Simulation summary

[r²SCAN] ThOS in P4/nmm, (100) surface, 3.9 Å film: calculated band gap = 3.7 eV; vs experiment: bulk ThOS (P4/nmm): band gap = 2.22 eV (single crystal, single-crystal optical absorption)
[MS2] CsCl-type CoGa(110) slab, 6.1 Å film: calculated band gap = 0.0 eV
[PBE] AgCuAs2S2 in Pmn21, (100) surface, 5.8 Å film: calculated band gap = 1.1 eV
[PBE0@PBE] Y₃NbO₇ in Cmcm: calculated band gap = 5.5 eV
[HSE06] beta-GaSe in P6₃/mmc, sheet, 4 layers: calculated band gap = 2.0 eV; vs experiment: GaSe (P63/mmc): band gap = 2.3 eV (film, 3 layers, 77 K, scanning tunnelling spectroscopy)
[HSE06@PBE] W₃S₃TeSe₂ in Cm, sheet, 1 layer: calculated band gap = 2.1 eV
[PBE] ZnGeN₂(112̄0) slab in R3m, 9.7 Å film: calculated band gap = 0.3 eV; vs experiment: bulk ZnGeN2 (Pna21): band gap = 3.2 eV (powder, diffuse reflectance at room temperature)
[PBE] TaN, (11-20) film, about 10 Å thick, with Nb for the outermost Ta: calculated band gap = 0.0 eV
[HSE06@PBE] GaAlN₂(110) slab in P4/mmm, 4.1 Å film: calculated band gap = 2.1 eV
[HSE06@PBE] BeZn₂S₂Te(010) slab in Imm2, 7.8 Å film: calculated band gap = 2.4 eV
[PBEsol] CsLaCdN₂ in Cmc2₁: calculated band gap = 0.7 eV
[PBEsol] CuZnS₂(112̄0) slab in P3m1, 7.3 Å film: calculated band gap = 0.0 eV
[r²SCAN] NiBiP in Pca21: calculated band gap = 0.0 eV
[HSE06@PBE] InGa₃P₄(112̄0) slab in P3m1, 7.9 Å film: calculated band gap = 2.4 eV
[PBE] RbTlBi₂O₄ in C2: calculated band gap = 1.9 eV
[HSE06@PBE] rutile MgF2 in P42/mnm, (110) surface, 9.8 Å film: calculated band gap = 8.1 eV; vs experiment: bulk MgF2 (P42/mnm): band gap = 12.2 eV